## C22F14 (P2_1/c), under biaxial strain of -3% in the (010) plane, other dimensions fixed
HSE12 results
average electron effective mass: 2.09 m_e

## GaMo4SiC2 (P-6m2)
PBEsol results
volume: 13 Å^3/atom

## CoZrLiSi (P4_2/mmc)
r2SCAN results
density of states N(E) averaged over approximately E_F ± 0.4 eV: 0.257 states/eV per atom
spin polarisation in the vicinity of the Fermi level: -24.12 %
highest spin moment of any atom: 0.911 Bohr magnetons
energy relative to the F-43m ordering: 207.1 meV per atom

## C14H14I6Sn (Cc)
r2SCAN results
a: 13.05 Å
lattice parameter b: 12.70 Å
c lattice constant: 14.77 Å
density: 2.892 g/cm3
average nearest-neighbor distance: 1.446 Å
angle β between the conventional lattice vectors a and c: 94.34 degrees
measured: a = 13.016, c = 14.512 Å (300 K, powder diffraction, on the paper's own axes)